DFT results

When Nb₂Ta₂TiN₅ (space group C2/m) (-1% biaxial strain in the (001) plane) is calculated with GGA-PBE, the calculated band gap is 0.0 eV.
When Ga₂GeSiO₇ (space group Cm) is calculated with SevenNet-0+D3(BJ) (machine-learned potential), the volume is 11 A^3/atom.
We ran HSE06@PBE on B₂NP (space group P6̄m2) and found that its calculated band gap is 0.7 eV.
We ran r2SCAN+rVV10 on 1T-platinum diselenide (space group P3̄m1) and found that its lowest optical phonon frequency at Γ (imaginary shown as negative) is 175.1 cm-1.
We ran SCAN on Ag2PbAsI (space group P3m1) and found that its volume is 28 A^3/atom.
When Ga5AlAs6 (space group C222) (+2% biaxial strain in the (001) plane) is calculated with MACE-MPA-0 (machine-learned potential), the volume is 24 A^3/atom.
We ran DFT-LDA on ZnCaAsF (space group P6̄m2) (at 6 GPa) and found that its calculated band gap is 0.4 eV.
When a two-dimensional structure of ReMoSe₃S (+2.4% uniaxial strain along a shortest lattice vector, other dimensions held) is calculated with GGA-PBEsol, the avg. NN distance r_NN is 2.456 Å, the out-of-plane distance between the outermost atoms is 3.546 Å, the minimum first-shell distance around Se is 2.485 Å and the distance from Se to its farthest first-shell neighbor is 2.568 Å.
When wurtzite indium arsenide (space group P6₃mc) (-0.5% biaxial strain in the (0001) plane) is calculated with HSE06 hybrid DFT, the calculated band gap is 0.5 eV. When InAs (wurtzite, P63mc) is measured, the band gap is 0.44 eV (nanostructure, 300 K, polarized photocurrent spectroscopy).
When ZrAg (space group Pm-3m) is calculated with rev-vdW-DF2, the D(E) averaged from about 0.2 eV below to about 0.2 eV above E_F is 1.480 states/eV per atom and the Fermi-surface average of v_F is 2.964 10⁵ m/s.
When Co₁₁Rh (space group Pmm2) (+1.5% biaxial strain in the (100) plane) is calculated with MACE-MPA-0 (machine-learned potential), the volume is 11 A^3/atom.
When lithium indium diselenide (LiInSe₂) (space group Pna2₁) (-3% biaxial strain in the (010) plane) is calculated with r2SCAN+rVV10, the volume is 25 A^3/atom.
We ran GGA-PBEsol on IrCo₃ (space group P6̄m2) and found that its formation enthalpy is 0.1 eV/atom.
We ran SevenNet-l3i5 (machine-learned potential) on Cs2AuCl4 (space group I4/mmm) (remark: without LO-TO splitting) and found that its top zone-centre optical mode is 268 cm-1.
We ran r2SCAN meta-GGA on silver orthovanadate (Ag₃VO₄) (space group P1̄) (+3% biaxial strain in the (001) plane) and found that its reciprocal of the direction-averaged inverse hole effective mass is 1.240 mₑ, its strain energy E_s is 3.890 meV atom⁻¹ and its half-trace of the in-plane stress tensor (compression negative) is 1.521 GPa.
We ran GLLB-SC on Cs2NaBiI6 (space group Fm-3m) (+0.75% biaxial strain in the (111) plane) and found that its calculated band gap is 4.0 eV.
When NiFe₂ (space group I4/mmm) is calculated with GGA-PBEsol, the D(E) averaged from about 0.2 eV below to about 0.2 eV above E_F is 0.795 states/eV per atom, the Fermi-surface average of v_F is 3.576 10⁵ m/s, the spin polarization near E_F is -12.47 % and the largest single-site spin moment (m_max) is 2.374 Bohr magnetons.
When TiSi₄C₅ (space group I4̄m2) is calculated with GFN1-xTB (tight binding), the volume is 11 A^3/atom.
When CdPbS₂ (space group R3m) (on the lattice of PbCdSe2) is calculated with HSE06@PBE, the calculated band gap is 2.1 eV.
We ran WC on purple plague (AuAl₂) (space group Fm3̄m) and found that its volume is 18 A^3/atom. Measurements on it find a volume of 18.00 Å³/atom (diffraction).
When BiSbSe₂Te (space group R3m) (+1.5% biaxial strain in the (0001) plane) is calculated with GW (G₀W₀@PBE), the calculated minimum direct band gap is 0.528 eV. Experimentally, unstrained BiSbSe2Te (tetradymite solid solution, R-3m) has a band gap of 0.3 eV (77 K, scanning tunneling spectroscopy).
We ran r2SCAN+D3(BJ) on SnMgO₂ (space group P2₁/m) (+1.2% shear strain between [001] and [010]) and found that its strain energy E_s is 0.447 meV atom⁻¹ and its shear stress is 0.761 GPa.
When PbRbI₂Br (space group P4/mmm) (at 1.5 GPa) is calculated with r2SCAN meta-GGA, the volume is 44 A^3/atom.
When Be₄Se₃S (space group P4̄3m) (-3% biaxial strain in the (111) plane) is calculated with PET-OMat-S (machine-learned potential) (remark: without LO-TO splitting), the top zone-centre optical mode is 642 cm-1.
When ZnCd₂Te₃ (space group Cm) (-1% uniaxial strain along [001]) is calculated with GGA-PBE, the lattice constant a is 23.75 Å, the b-axis length is 4.596 Å, the unit cell dimension c is 7.857 Å, the volumetric mass density is 5.510 g/cm³, the avg. NN distance r_NN is 2.751 Å and the minimum first-shell distance around Zn is 2.679 Å.
We ran PET-OMat-S (machine-learned potential) on Co₂FeMn (space group Imm2) (+1.2% biaxial strain in the (001) plane) and found that its volume is 12 A^3/atom.
We ran HSE06@PBE on LiBiZr2Se6 (space group Pmm2) (at 2 GPa) and found that its calculated band gap is 1.2 eV.
We ran PET-MAD-S 1.6+D3(BJ) (machine-learned potential) on Al₄In₃P₅As₂ (space group Cm) (+3.6% shear strain between [001] and [010]) and found that its strain energy E_s is 4.501 meV atom⁻¹ and its shear stress is 1.728 GPa.
We ran GLLB-SC on PbZrBa₂O₆ (space group P4/mmm) (P4/mmm order with 67% unlike pairs) and found that its calculated band gap is 2.8 eV.
We ran r2SCAN meta-GGA on Mg₅PbS₃Se₃ (space group Cm) and found that its minimum first-shell distance around Se is 2.535 Å and its distance from Se to its farthest first-shell neighbor is 2.878 Å.
We ran GFN1-xTB (tight binding) on VMoW₂S₈ (space group Pmm2) (-1% uniaxial strain along [001]) and found that its D(E) averaged from about 0.4 eV below to about 0.4 eV above E_F is 0.428 states/eV per atom, its strain energy E_s is 0.778 meV atom⁻¹ and its uniaxial stress (+ tensile, − compressive) is -1.571 GPa.
When ZnHg₂Cd₂Te₅ (space group Imm2) is calculated with GGA-PBEsol, the formation enthalpy is -0.3 eV/atom.